Simulation summary

Calculations on chromite (FeCr₂O₄) with r2SCAN+U yield a spin moment of Fe of 3.32 μB and a spin moment of Cr of 2.45 μB.
With r2SCAN+D4, we obtain for orthorhombic diarsenic pentoxide a volume of 12.1 Å³ per atom. Experimentally, it has a volume of 12.07 Å³/atom (diffraction).
Calculations on CsGdHgSe3 (Cmcm) with rev-vdW-DF2 yield a volume of 31.4 Å³ per atom. Experimentally, it has a volume of 30.58 Å³/atom (153 K, diffraction).
Calculations on the strontium bismuth oxide SrBi₂O₆ (P-31m, No. 162) (using the r²SCAN-relaxed structure) with HSE06 with spin-orbit coupling yield a computed band gap of 2.81 eV. When it is measured, the optical gap is 1.93 eV (diffuse reflectance).
Calculations on zinc-blende InSb (F-43m) (on the r2SCAN+rVV10 structure) with G₀W₀@r2SCAN yield a computed least direct gap of 0.25 eV. In experiments on it, the band gap is 0.18 eV (sphalerite, at Γ).
With HSE06+D3, we obtain for tetragonal cerium(III) vanadate (I4₁/amd, No. 141) an isotropic shear modulus of 39.7 GPa, an isotropic Young's modulus of 108 GPa, an isotropic Poisson's ratio of 0.358, an elastic constant C11 of 225 GPa, an elastic constant C12 of 40.4 GPa and an elastic constant C13 of 82.0 GPa.
With MS2, we obtain for dilead trioxide (P2₁/c, No. 14) a lattice constant a of 7.573 Å, a lattice constant b of 5.660 Å, a lattice constant c of 7.842 Å and a cell angle β of 112.94 degrees.
Calculations on Ba3Ho2P4S16 (Pbcn) with BEEF-vdW yield an energy of formation of -1.23 eV per atom.
With PBE+D3, we obtain for In1 P2 Se6 Tl1 (P-1, No. 2) (remark: D3 may have made this false) a lattice constant a of 6.462 Å, a lattice constant b of 7.474 Å, a lattice constant c of 12.208 Å, a cell angle α of 100.14 degrees, a cell angle β of 93.61 degrees and a cell angle γ of 114.41 degrees.
With r2SCANh, we obtain for rock salt yttrium monoantimonide an isotropic shear modulus of 41.9 GPa, an isotropic Young's modulus of 103 GPa, an isotropic Poisson's ratio of 0.233, an elastic constant C11 of 154 GPa, an elastic constant C12 of 20.0 GPa and an elastic constant C13 of 20.0 GPa.
With DFT (r2SCAN), we obtain for strontium hafnium oxide (Pnma, No. 62) a volume of 13.6 Å³ per atom.
With DFT (r2SCAN), we obtain for O18 Pb2 Se5 V3 (Pnma, No. 62) a lattice constant a of 17.004 Å, a lattice constant b of 10.737 Å and a lattice constant c of 9.056 Å. In the lab, it shows a = 17.013, b = 10.71, c = 9.059 Å (293 K, diffraction, on the paper's own axes).
With r2SCAN+D4, we obtain for NaCl-type ytterbium(III) phosphide an isotropic shear modulus of 39.8 GPa, an isotropic Young's modulus of 102 GPa, an isotropic Poisson's ratio of 0.282, an elastic constant C11 of 187 GPa, an elastic constant C12 of 23.6 GPa and an elastic constant C13 of 23.6 GPa. When it is measured, the C11 is 270.3 GPa (NaCl structure, single crystal, Brillouin scattering) and the C12 is 150.4 GPa (NaCl structure, single crystal, Brillouin scattering).
Calculations on Br1 Cu1 Se3 (Pmna, No. 53) with BLYP, Reuss's bound, as under hydrostatic pressure (remark: it relaxed far from the starting structure) yield a bulk modulus of 10 GPa.
Calculations on the europium iridium germanide EuIrGe₃ (I4mm, No. 107) with HSE06+D3 yield an energy of formation of -0.70 eV per atom.
With r2SCANh, we obtain for rock salt lithium chloride a computed least direct gap of 8.01 eV. In experiments on it, the band gap is 9.5 eV (approximate, exciton absorption not clearly separated, optical absorption).
With DFT (r2SCAN), we obtain for CoF2 (P42/mnm) (remark: in its own antiferromagnetic order) a net moment of 0.00 μB per atom.
Calculations on ZnWO4 (P2/c) with DFT-PBE yield a lattice constant a of 4.735 Å, a lattice constant b of 5.815 Å, a lattice constant c of 4.965 Å and a cell angle β of 90.83 degrees. As measured, it has a = 4.689 Å (single crystal, 293 K, single-crystal X-ray diffraction, on the paper's own axes).
Calculations on tetragonal germanium oxide with revPBE+D3, Reuss's bound, as under hydrostatic pressure yield a bulk modulus of 210 GPa. Measurements on it find a bulk modulus of 258 GPa (rutile, K' fixed at 7).
With optB88-vdW, we obtain for AlSb (F-43m) (remark: without LO-TO splitting) a top optical phonon of 304 cm⁻¹. Measurements on AlSb (F-43m) find a highest zone-centre phonon of 319 cm⁻¹ (infrared reststrahlen reflectivity).
With BEEF-vdW, we obtain for beta-nickel sulphide a volume of 14.2 Å³ per atom. As measured, it has a volume of 13.96 Å³/atom (diffraction).
Calculations on trippkeite copper(II) metaarsenite with AM05 yield a volume of 16.2 Å³ per atom. In the lab, it shows a volume of 14.65 Å³/atom (diffraction).
With vdW-DF3-opt2, we obtain for CoTiO3 (R-3) (remark: in its own antiferromagnetic order) a net moment of 0.00 μB per atom.
With B3LYP, we obtain for the thallium cadmium iodide Tl₄CdI₆ (P4/mnc, No. 128) (after r2SCAN+rVV10 structural relaxation) (remark: it relaxed far from the starting structure) a computed least direct gap of 3.08 eV. Experiment gives it a band gap of 2.8 eV.
Calculations on rubidium metaborate (R-3c, No. 167) with DFT-PBE yield a lattice constant a of 13.298 Å and a lattice constant c of 8.046 Å. Experimentally, RbBO2 (R-3c) has a = 13.157, c = 7.743 Å (293 K).
Calculations on the Gd-Pt compound GdPt₂ (Fd-3m, No. 227) with r2SCAN+D4 yield a lattice constant a of 7.654 Å. Experiment gives it a = 7.634 Å (diffraction).
Calculations on rock-salt LiBr (Fm-3m) with revPBE yield an electronic permittivity of 3.27. In the lab, LiBr (Fm-3m) shows an electronic permittivity of 3.16 (NaCl structure, 290 K).
With BLYP, we obtain for As1 Nb2 Rb3 Se11 (Cc, No. 9) (remark: it relaxed far from the starting structure) an energy of formation of -0.77 eV per atom.
With optB88-vdW, we obtain for the zirconium germanide Zr₅Ge₃ (P6₃/mcm, No. 193) a net moment of 0.00 μB per atom.
With DFT-PBE, we obtain for magnesium tetraboride (Pnma, No. 62) an energy of formation of -0.14 eV per atom. As measured, it has a formation enthalpy of -25.1 kcal/mol, or -0.218 eV/atom (298 K, high-temperature equilibrium).
With CAM-B3LYP, we obtain for alpha-CoI2 (P-3m1) (on the r2SCAN+U+rVV10 structure) a computed band gap of 5.48 eV.
With hybrid DFT (HSE06), we obtain for SbSBr (Pnma) a lattice constant a of 8.562 Å, a lattice constant b of 3.961 Å and a lattice constant c of 10.553 Å. Experimentally, SbSBr (Pnma) has a = 8.2, b = 3.95, c = 9.7 Å (diffraction, on the paper's own axes).